Simulation summary

wurtzite ZnS [P63mc] by GGA-PBEsol -> c<sub>33</sub> 150.6 GPa, c<sub>44</sub> 28.34 GPa, Hill-averaged Poisson ratio 0.313, polycrystalline longitudinal sound velocity 5.430 km s⁻¹, transverse sound velocity v<sub>t</sub> of the polycrystalline aggregate 2.833 km s⁻¹, θ<sub>D</sub> from the mean sound velocity 352.6 K [measured: C33 140.8 GPa, C44 28.6 GPa, Poisson's ratio 0.31 (single crystal); ZnS (F-43m): longitudinal speed of sound 5.4 km/s (from the elastic moduli and density); ZnS (phase not stated): Debye temperature 325 K (high-temperature limit); ZnS (sphalerite, F-43m): transverse speed of sound 2.56 km/s]
ordered Sc<sub>0.5</sub>In<sub>0.5</sub>N [P-4m2], (001) in-plane biaxial strain of -1% by GGA-PBEsol -> c<sub>33</sub> 180.6 GPa, c<sub>44</sub> 59.04 GPa, E(ε) − E(0) 1.305 meV per atom, avg. in-plane stress (+ = tension) -1.337 GPa, Hill-averaged Poisson ratio 0.366, polycrystalline longitudinal sound velocity 6.174 km s⁻¹
K1 S2 Y1 [R-3m], pressurized to 4 GPa by GGA-PBEsol -> c<sub>33</sub> 98.92 GPa, c<sub>44</sub> 41.91 GPa, Hill-averaged Poisson ratio 0.266, polycrystalline longitudinal sound velocity 5.737 km s⁻¹, transverse sound velocity v<sub>t</sub> of the polycrystalline aggregate 3.242 km s⁻¹, θ<sub>D</sub> from the mean sound velocity 376.3 K
argutite (GeO<sub>2</sub>), (001) in-plane biaxial strain of -2.4% by GGA-PBEsol -> c<sub>33</sub> 523.3 GPa, c<sub>44</sub> 157.5 GPa, E(ε) − E(0) 13.38 meV per atom, avg. in-plane stress (+ = tension) -9.766 GPa, Hill-averaged Poisson ratio 0.284 [measured: unstrained GeO2 (P42/mnm): C44 161.5 GPa (single crystal, ultrasonics); unstrained GeO2 (rutile structure, P42/mnm): C33 599.4 GPa (298 K); unstrained GeO2 (tetragonal, P42/mnm): Poisson's ratio 0.26 (isotropic average)]
LaNi2P2 [I4/mmm] by GGA-PBEsol -> c<sub>33</sub> 182.9 GPa, c<sub>44</sub> 110.5 GPa, Hill-averaged Poisson ratio 0.244, polycrystalline longitudinal sound velocity 5.985 km s⁻¹, transverse sound velocity v<sub>t</sub> of the polycrystalline aggregate 3.482 km s⁻¹, θ<sub>D</sub> from the mean sound velocity 467.2 K [measured: Debye temperature 426 K (ThCr2Si2-type body-centred tetragonal, ceramic, calorimetric, low-temperature heat capacity)]
N3 Nb1 Ta1 Ti1 [I4mm] by GGA-PBEsol -> c<sub>33</sub> 742.5 GPa, c<sub>44</sub> 109.9 GPa, directionally averaged bare plasma frequency 9.235 eV, in-plane Drude plasma frequency 9.758 eV, c-axis Drude plasma frequency 8.087 eV, direction-averaged ρλ 5.128 10⁻¹⁶ Ω m²
Be1 Si1 Ta1 [P6<sub>3</sub>/mmc] by GGA-PBEsol -> c<sub>33</sub> 320.6 GPa, c<sub>44</sub> 137.8 GPa, Hill-averaged Poisson ratio 0.232, polycrystalline longitudinal sound velocity 6.112 km s⁻¹, transverse sound velocity v<sub>t</sub> of the polycrystalline aggregate 3.609 km s⁻¹, θ<sub>D</sub> from the mean sound velocity 511.6 K
TaNbN2 [P-3m1] by GGA-PBEsol -> c<sub>33</sub> 664.0 GPa, c<sub>44</sub> 221.0 GPa, Hill-averaged Poisson ratio 0.243, polycrystalline longitudinal sound velocity 7.327 km s⁻¹, transverse sound velocity v<sub>t</sub> of the polycrystalline aggregate 4.269 km s⁻¹, θ<sub>D</sub> from the mean sound velocity 645.2 K
2H-SiC [P63mc] by GGA-PBEsol -> c<sub>33</sub> 546.8 GPa, c<sub>44</sub> 150.5 GPa, Hill-averaged Poisson ratio 0.173, empirically predicted hardness H<sub>V</sub> 27.98 GPa, polycrystalline longitudinal sound velocity 12.07 km s⁻¹, transverse sound velocity v<sub>t</sub> of the polycrystalline aggregate 7.587 km s⁻¹ [measured: SiC (6H, P63mc): Poisson's ratio 0.17; SiC (phase not stated): Vickers hardness 25 GPa (ceramic, hot-pressed), transverse speed of sound 7.6 km/s (macroscopically isotropic); SiC (α, P63mc): longitudinal speed of sound 12.06 km/s (ceramic, 1% voids, 3.177 g/cm3)]
GaAlN2 [R-3m] by GGA-PBEsol -> c<sub>33</sub> 588.1 GPa, c<sub>44</sub> 147.7 GPa, Hill-averaged Poisson ratio 0.210, polycrystalline longitudinal sound velocity 9.122 km s⁻¹, transverse sound velocity v<sub>t</sub> of the polycrystalline aggregate 5.525 km s⁻¹, θ<sub>D</sub> from the mean sound velocity 878.4 K
AlBNAs [R3m] by PBE+rVV10L -> c<sub>33</sub> 341.6 GPa, c<sub>44</sub> 70.69 GPa, Hill-averaged Poisson ratio 0.218, polycrystalline longitudinal sound velocity 8.240 km s⁻¹, transverse sound velocity v<sub>t</sub> of the polycrystalline aggregate 4.948 km s⁻¹, θ<sub>D</sub> from the mean sound velocity 700.8 K
As1 K1 Sn1 [P6<sub>3</sub>mc] by GGA-PBEsol -> c<sub>33</sub> 39.51 GPa, c<sub>44</sub> 15.74 GPa, Hill-averaged Poisson ratio 0.245, polycrystalline longitudinal sound velocity 3.460 km s⁻¹, transverse sound velocity v<sub>t</sub> of the polycrystalline aggregate 2.010 km s⁻¹, θ<sub>D</sub> from the mean sound velocity 211.4 K
In1 Na1 Se2 [R-3m] by GGA-PBEsol -> c<sub>33</sub> 61.05 GPa, c<sub>44</sub> 23.05 GPa, Hill-averaged Poisson ratio 0.249, polycrystalline longitudinal sound velocity 3.834 km s⁻¹, transverse sound velocity v<sub>t</sub> of the polycrystalline aggregate 2.215 km s⁻¹, θ<sub>D</sub> from the mean sound velocity 254.8 K
Ge1 Mg1 N2 [P3m1] by GGA-PBEsol -> c<sub>33</sub> 275.6 GPa, c<sub>44</sub> 54.03 GPa, Hill-averaged Poisson ratio 0.279, polycrystalline longitudinal sound velocity 7.329 km s⁻¹, transverse sound velocity v<sub>t</sub> of the polycrystalline aggregate 4.056 km s⁻¹, θ<sub>D</sub> from the mean sound velocity 588.0 K
calcite-type CdCO<sub>3</sub> by GGA-PBEsol -> c<sub>33</sub> 101.9 GPa, c<sub>44</sub> 33.86 GPa, maximum zone-centre vibrational frequency of the computational cell 1389 1/cm, Hill-averaged Poisson ratio 0.350, polycrystalline longitudinal sound velocity 5.454 km s⁻¹, transverse sound velocity v<sub>t</sub> of the polycrystalline aggregate 2.620 km s⁻¹
Ni2 Sc1 Si2 [I4/mmm] by GGA-PBEsol -> c<sub>33</sub> 252.0 GPa, c<sub>44</sub> 80.14 GPa, Hill-averaged Poisson ratio 0.318, polycrystalline longitudinal sound velocity 6.726 km s⁻¹, transverse sound velocity v<sub>t</sub> of the polycrystalline aggregate 3.476 km s⁻¹, θ<sub>D</sub> from the mean sound velocity 485.8 K
alpha-alane (AlH<sub>3</sub>), pressurized to 4.5 GPa by DFT-LDA -> c<sub>33</sub> 156.6 GPa, c<sub>44</sub> 71.02 GPa, Hill-averaged Poisson ratio 0.141, polycrystalline longitudinal sound velocity 9.010 km s⁻¹, transverse sound velocity v<sub>t</sub> of the polycrystalline aggregate 5.822 km s⁻¹, θ<sub>D</sub> from the mean sound velocity 989.0 K
GeSiC2 [P-4m2] by GGA-PBEsol -> c<sub>33</sub> 351.0 GPa, c<sub>44</sub> 213.5 GPa, Hill-averaged Poisson ratio 0.177, empirically predicted hardness H<sub>V</sub> 25.32 GPa, polycrystalline longitudinal sound velocity 9.566 km s⁻¹, transverse sound velocity v<sub>t</sub> of the polycrystalline aggregate 5.993 km s⁻¹
Ir1 Ru1 [P4/mmm], keeping the NbIr lattice by GGA-PBEsol -> c<sub>33</sub> 384.5 GPa, c<sub>44</sub> 188.1 GPa, directionally averaged bare plasma frequency 8.903 eV, in-plane Drude plasma frequency 9.056 eV, c-axis Drude plasma frequency 8.589 eV, direction-averaged ρλ 4.179 10⁻¹⁶ Ω m²
HfNi2Si2 [I4/mmm] by GGA-PBEsol -> c<sub>33</sub> 297.4 GPa, c<sub>44</sub> 100.4 GPa, Hill-averaged Poisson ratio 0.309, polycrystalline longitudinal sound velocity 5.841 km s⁻¹, transverse sound velocity v<sub>t</sub> of the polycrystalline aggregate 3.073 km s⁻¹, θ<sub>D</sub> from the mean sound velocity 432.6 K
GaInBP3 [P3m1] by GGA-PBEsol -> c<sub>33</sub> 218.3 GPa, c<sub>44</sub> 44.23 GPa, Hill-averaged Poisson ratio 0.272, empirically predicted hardness H<sub>V</sub> 7.093 GPa, polycrystalline longitudinal sound velocity 5.943 km s⁻¹, transverse sound velocity v<sub>t</sub> of the polycrystalline aggregate 3.325 km s⁻¹
D022 NbAl<sub>3</sub> by GGA-PBEsol -> c<sub>33</sub> 284.1 GPa, c<sub>44</sub> 109.6 GPa, directionally averaged bare plasma frequency 1.640 eV, in-plane Drude plasma frequency 1.588 eV, c-axis Drude plasma frequency 1.740 eV, direction-averaged ρλ 73.95 10⁻¹⁶ Ω m²
B1 Ga1 P2 [R3m], (0001) in-plane biaxial strain of +2% by PBE+D3(BJ) -> c<sub>33</sub> 263.0 GPa, c<sub>44</sub> 72.52 GPa, E(ε) − E(0) 8.886 meV per atom, avg. in-plane stress (+ = tension) 4.418 GPa, Hill-averaged Poisson ratio 0.181
chalcopyrite Ga<sub>0.5</sub>Al<sub>0.5</sub>As by r²SCAN -> c<sub>33</sub> 117.9 GPa, c<sub>44</sub> 58.61 GPa, Hill-averaged Poisson ratio 0.247, empirically predicted hardness H<sub>V</sub> 6.917 GPa, polycrystalline longitudinal sound velocity 5.529 km s⁻¹, transverse sound velocity v<sub>t</sub> of the polycrystalline aggregate 3.203 km s⁻¹
Al2 Ga1 P3 [I-4m2] by GGA-PBEsol -> c<sub>33</sub> 129.3 GPa, c<sub>44</sub> 61.49 GPa, Hill-averaged Poisson ratio 0.265, empirically predicted hardness H<sub>V</sub> 7.243 GPa, polycrystalline longitudinal sound velocity 7.140 km s⁻¹, transverse sound velocity v<sub>t</sub> of the polycrystalline aggregate 4.036 km s⁻¹
wurtzite CdTe, pressurized to 1.5 GPa by GGA-PBEsol -> c<sub>33</sub> 78.39 GPa, c<sub>44</sub> 10.69 GPa, Hill-averaged Poisson ratio 0.378, polycrystalline longitudinal sound velocity 3.303 km s⁻¹, transverse sound velocity v<sub>t</sub> of the polycrystalline aggregate 1.464 km s⁻¹, θ<sub>D</sub> from the mean sound velocity 153.1 K [measured: CdTe (F-43m) at ambient pressure: Debye temperature 160 K (calorimetric, limit T to 0 K); CdTe (zincblende, F-43m) at ambient pressure: Poisson's ratio 0.41, longitudinal speed of sound 3.35 km/s, transverse speed of sound 1.7 km/s (300 K)]
wurtzite MgSe [P6<sub>3</sub>mc] by GGA-PBEsol -> c<sub>33</sub> 68.27 GPa, c<sub>44</sub> 13.76 GPa, Hill-averaged Poisson ratio 0.363, polycrystalline longitudinal sound velocity 4.531 km s⁻¹, transverse sound velocity v<sub>t</sub> of the polycrystalline aggregate 2.103 km s⁻¹, θ<sub>D</sub> from the mean sound velocity 237.6 K
Al3 Ni1 Rh1 Ru1 [P4mm] by GGA-PBEsol -> c<sub>33</sub> 353.8 GPa, c<sub>44</sub> 119.2 GPa, Hill-averaged Poisson ratio 0.263, polycrystalline longitudinal sound velocity 6.832 km s⁻¹, transverse sound velocity v<sub>t</sub> of the polycrystalline aggregate 3.876 km s⁻¹, θ<sub>D</sub> from the mean sound velocity 549.7 K
B2 N1 P1 [P-4m2] by GGA-PBEsol -> c<sub>33</sub> 504.7 GPa, c<sub>44</sub> 248.0 GPa, Hill-averaged Poisson ratio 0.146, empirically predicted hardness H<sub>V</sub> 32.39 GPa, polycrystalline longitudinal sound velocity 12.69 km s⁻¹, transverse sound velocity v<sub>t</sub> of the polycrystalline aggregate 8.172 km s⁻¹
AlB2-type HfB<sub>2</sub> [P6/mmm] by GGA-PBEsol -> c<sub>33</sub> 475.0 GPa, c<sub>44</sub> 277.6 GPa, Hill-averaged Poisson ratio 0.135, polycrystalline longitudinal sound velocity 7.312 km s⁻¹, transverse sound velocity v<sub>t</sub> of the polycrystalline aggregate 4.751 km s⁻¹, θ<sub>D</sub> from the mean sound velocity 726.7 K [measured: Poisson's ratio 0.12 (298 K), Debye temperature 499 K (calorimetric, low temperature, acoustic modes only convention, low-temperature heat capacity)]
C3 Hf2 Ta1 [P-3m1] by GGA-PBEsol -> c<sub>33</sub> 540.0 GPa, c<sub>44</sub> 233.7 GPa, Hill-averaged Poisson ratio 0.200, polycrystalline longitudinal sound velocity 6.496 km s⁻¹, transverse sound velocity v<sub>t</sub> of the polycrystalline aggregate 3.979 km s⁻¹, θ<sub>D</sub> from the mean sound velocity 575.3 K
O8 Rb3 Ta1 [I-42m] by GGA-PBEsol -> c<sub>33</sub> 42.65 GPa, c<sub>44</sub> 10.31 GPa, Hill-averaged Poisson ratio 0.303, polycrystalline longitudinal sound velocity 3.309 km s⁻¹, transverse sound velocity v<sub>t</sub> of the polycrystalline aggregate 1.761 km s⁻¹, θ<sub>D</sub> from the mean sound velocity 229.8 K